First-principles data

[a learned potential, at 300 K with vibrations, on a structure that the potential relaxed and DFT didn't] RuPdAs₆ (Pn3̄): V(300 K) from an ML potential including phonons = 19.24 Å³/atom
[a learned potential, at 300 K with vibrations, on a structure that the potential relaxed and DFT didn't] CaHf₃B₈ (P6/mmm): V(300 K) from an ML potential including phonons = 10.50 Å³/atom
[a learned potential, at 300 K with vibrations, on a structure that the potential relaxed and DFT didn't] La₄PdGa₆Al₆ (Im3̄m): V(300 K) from an ML potential including phonons = 20.75 Å³/atom
[a learned potential, at 300 K with vibrations, on a structure that the potential relaxed and DFT didn't] Sc₂InS₄ (C2/m): V(300 K) from an ML potential including phonons = 22.83 Å³/atom
[a learned potential, at 300 K with vibrations, on a structure that the potential relaxed and DFT didn't] Cs2SrNiF6 (Fm-3m): V(300 K) from an ML potential including phonons = 17.51 Å³/atom
[a learned potential, at 300 K with vibrations, on a structure that the potential relaxed and DFT didn't] CuMn2AlTe4 (I-42m): V(300 K) from an ML potential including phonons = 29.55 Å³/atom
[a learned potential, at 300 K with vibrations, on a structure that the potential relaxed and DFT didn't] Cu₂Ag₆Zn₃Si₂ (Pmma): V(300 K) from an ML potential including phonons = 15.58 Å³/atom
[a learned potential, at 300 K with vibrations, on a structure that the potential relaxed and DFT didn't] Sc₆Fe₁₅Ga₈ (Fm3̄m): V(300 K) from an ML potential including phonons = 14.48 Å³/atom
[a learned potential, at 300 K with vibrations, on a structure that the potential relaxed and DFT didn't] NiMn₅N₅ (P4/mmm): V(300 K) from an ML potential including phonons = 9.57 Å³/atom
[a learned potential, at 300 K with vibrations, on a structure that the potential relaxed and DFT didn't] MgNi₂In (Fm3̄m): V(300 K) from an ML potential including phonons = 14.54 Å³/atom
[a learned potential, at 300 K with vibrations, on a structure that the potential relaxed and DFT didn't] MgAl₆SnSb₈ (P4̄2m): V(300 K) from an ML potential including phonons = 30.07 Å³/atom
[a learned potential, at 300 K with vibrations, on a structure that the potential relaxed and DFT didn't] ScIn3S6 (P-31c): V(300 K) from an ML potential including phonons = 30.88 Å³/atom
[a learned potential, at 300 K with vibrations, on a structure that the potential relaxed and DFT didn't] MgAl38SiSb40 (P-42m): V(300 K) from an ML potential including phonons = 29.02 Å³/atom
[a learned potential, at 300 K with vibrations, on a structure that the potential relaxed and DFT didn't] lanthanum arsenate (LaAsO₄) (I4₁/amd): V(300 K) from an ML potential including phonons = 14.84 Å³/atom
[a learned potential, at 300 K with vibrations, on a structure that the potential relaxed and DFT didn't] Ca₄Ga₆O₁₃ (I4̄3m): V(300 K) from an ML potential including phonons = 15.79 Å³/atom
[a learned potential, at 300 K with vibrations, on a structure that the potential relaxed and DFT didn't] Sc₃Co₄Cu (Im3̄m): V(300 K) from an ML potential including phonons = 14.13 Å³/atom
[a learned potential, at 300 K with vibrations, on a structure that the potential relaxed and DFT didn't] Li₁₃Cr₃Mn₂Si₁₀HF₁₀ (P4mm): V(300 K) from an ML potential including phonons = 10.23 Å³/atom
[a learned potential, at 300 K with vibrations, on a structure that the potential relaxed and DFT didn't] Cs₂HgPdF₆ (Fm3̄m): V(300 K) from an ML potential including phonons = 17.73 Å³/atom
[a learned potential, at 300 K with vibrations, on a structure that the potential relaxed and DFT didn't] marcasite-type osmium diantimonide: V(300 K) from an ML potential including phonons = 21.32 Å³/atom [experiment: volume = 20.95 Å³/atom (diffraction)]
[a learned potential, at 300 K with vibrations, on a structure that the potential relaxed and DFT didn't] lithium peroxide (Li₂O₂) (C2/m): V(300 K) from an ML potential including phonons = 8.99 Å³/atom [experiment: Li2O2 (P63/mmc): volume = 8.37 Å³/atom (diffraction)]
[a learned potential, at 300 K with vibrations, on a structure that the potential relaxed and DFT didn't] Ti₇Co₆B₈ (P6/m): V(300 K) from an ML potential including phonons = 10.07 Å³/atom
[a learned potential, at 300 K with vibrations, on a structure that the potential relaxed and DFT didn't] strontium hafnate (SrHfO₃) (Pnma): V(300 K) from an ML potential including phonons = 13.68 Å³/atom